First-principles data

As measured, Zr3InC2 (P63/mmc) has a = 3.352, c = 20.252 Å. We ran r2SCAN on Zr$_{3}$InC$_{2}$ MAX phase and found that its density is 6.856 g/cm³, its mean distance to the nearest neighbour is 2.439 Å, its lattice constant a is 3.364 Å, its lattice constant c is 20.39 Å and its mean distance from the In site to its 12 nearest neighbours is 3.274 Å.
We ran r2SCAN on tetragonal Al$_{3}$Ni$_{2}$Pt [P4/mmm, #123] and found that its density is 8.617 g/cm³, its mean distance to the nearest neighbour is 2.514 Å, its lattice constant a is 2.935 Å, its lattice constant c is 8.799 Å and its mean distance from the Pt site to its 14 nearest neighbours is 2.773 Å.